Calculated properties

Crystal	Space group	measured	Functional	Result
tetragonal Cd3HgTe4	P-4m2	-	r²SCAN+rVV10	electron DOS effective mass 0.066 mₑ; NC (300 K) 4.2e+17 cm^-3; energy distance from the lowest conduction band to the next 1.77 eV; mh* 0.56 mₑ; DOS effective mass m*_DOS (holes) 1.4 mₑ; effective density of states for holes at T = 300 K 4.4e+19 cm^-3
orthorhombic CoDySi	Pnma	volume 16.86 Å³/atom (diffraction)	DFT-r2SCAN	average volume per atom 17 A^3/atom
triclinic C7H5LaO7S	P-1	-	r²SCAN+rVV10	La 5d PDOS per atom integrated over occupied states 1.1; occupied La 5d band centre relative to the VBM -4.57 eV; La 4f PDOS per atom integrated over occupied states 0.2; occupied La 4f band centre relative to the VBM -3.15 eV; H 1s PDOS per atom integrated over occupied states 0.6; occupied H 1s band centre relative to the VBM -6.41 eV
hexagonal CuCm3SnS7	P6_3	-	DFT-r2SCAN	E_form -1.6 eV/atom
Pt3CuB	C2/m	-	DFT-r2SCAN	real part ε1 of the complex permittivity for 633 nm light -8.6; imaginary permittivity ε″ at 633 nm 16
monoclinic AlRuTi6	C2/m	-	DFT-r2SCAN	Ti–Ru nearest-neighbor distance 2.50 Å; Ru–Al nearest-neighbor distance 2.77 Å
Hf2Rh3Zn2	C2/m	-	DFT-r2SCAN	real part ε1 of the complex permittivity for 633 nm light 3.1; imaginary permittivity ε″ at 633 nm 20
orthorhombic BiCuOS	C222_1	-	r²SCAN shifted to the HSE06 gap	calculated optical absorption onset relative to Eg 0.40 eV; direct optical absorption onset E_onset at 10 μm⁻¹ 3.05 eV; α at 589 nm (direct transitions only) 0.85 per μm; η_max of an ideal 0.5 μm thick solar cell (direct transitions only) 16.5 %
tetragonal Ge4NiRu	I4/mcm	-	DFT-r2SCAN	average volume per atom 15 A^3/atom
orthorhombic C2H5N2Cl	Cmc2_1	-	DFT-HSE06	calculated smallest direct band-gap energy Eg,dir 6.35 eV; calculated band gap including spin-orbit coupling 6.34 eV
hexagonal Hf4N3Si	P6_3/mmc	-	DFT-HSE06	calculated band gap 0.0 eV
orthorhombic AgPuTe3Tl	Cmcm	-	r²SCAN+rVV10	highest spin moment in any atom-centred sphere 4.64 μB; ΔE (lowest non-altermagnetic order minus lowest altermagnetic order) -13 meV per magnetic atom